DFT results

| formula | space group | system | theory | theoretical band gap [eV] | experimental value |
|---|---|---|---|---|---|
| alpha-MgCl2 | R-3m | - | DD-RSH-CAM | 9.02 | band gap 9.2 eV |
| monoclinic BaP$_{3}$ | C2/m | - | hybrid DFT (HSE06) | 1.17 | - |
| NaIO3 | Pnma | - | r²SCAN+rVV10 | 4.14 | - |
| monoclinic BiKO$_{2}$ | C2/c | - | DD-r²SCANH with spin-orbit coupling | 3.47 | - |
| orthorhombic ordered Ga$_{0.8}$Al$_{0.2}$As | Cmc2$_{1}$ | - | hybrid DFT (HSE06) | 1.68 | Ga0.8Al0.2As (alloy, F-43m): band gap 1.76 eV (film, low temperature, -400 mV bias, photocurrent onset) |
| Ni4Ga3Ge | R3 | - | DFT (r2SCAN) | 0.00 | - |
| tetragonal F$_{4}$S$_{2}$Yb$_{3}$ | I4/mmm | - | DFT (r2SCAN) | 0.00 | - |
| hexagonal Au$_{2}$Np | P6/mmm | - | DFT (r2SCAN) | 0.00 | - |
| tetragonal zinc germanate (Zn$_{2}$GeO$_{4}$) | I$\bar{4}$2d | - | DFT (r2SCAN) | 2.57 | Zn2GeO4 (R-3): band gap 4.4 eV (powder, diffuse reflectance) |
| monoclinic lutetium cobaltite (LuCoO$_{3}$) | P2$_{1}$/m | - | r²SCAN+U | 2.40 | - |
| rhombohedral ClCuMg$_{2}$O$_{2}$ | R$\bar{3}$m | - | hybrid DFT (HSE06) | 3.65 | - |
| orthorhombic AlO$_{2}$Tl | Pna2$_{1}$ | - | hybrid DFT (HSE06) | 3.62 | - |
| tetragonal cesium tetrabromopalladate(II) (Cs$_{2}$PdBr$_{4}$) | P4/mmm | - | an optimally tuned hybrid with spin-orbit coupling | 4.56 | - |
| 4H-PbI2 | P63mc | - | hybrid DFT (HSE06) | 2.94 | PbI2 (P63mc): band gap 2.39 eV (film, differential reflectance) |
| TiV2Fe5Ge2 | R-3m | - | DFT (r2SCAN) | 0.00 | - |
| YCuS2 | Pnma | - | hybrid DFT (HSE06) | 2.64 | - |
| orthorhombic Ni$_{2}$Zr$_{5}$ | Cmmm | spin-paired calculation | DFT (r2SCAN) | 0.00 | - |
| rhombohedral AlAsCdSe | R3m | - | DD-RSH-CAM with spin-orbit coupling | 2.22 | - |
| CsInHf2O6 | P-1 | - | hybrid DFT (HSE06) | 5.37 | - |
| ScAlCO | P63mc | - | r²SCANh | 2.13 | - |
| tetragonal Pd$_{13}$Sb$_{2}$Sr$_{3}$ | P4/mmm | - | DFT (r2SCAN) | 0.00 | - |
| orthorhombic As$_{4}$CdP$_{8}$PbSb$_{2}$ | Pnma | - | hybrid DFT (HSE06) | 1.00 | - |
| tetragonal Be$_{9}$Br$_{2}$Se$_{2}$Te$_{6}$ | P$\bar{4}$m2 | - | hybrid DFT (HSE06) | 2.71 | - |
| tetragonal IrLa$_{2}$Ru | I4/mmm | spin-paired calculation | r²SCAN+rVV10 | 0.00 | - |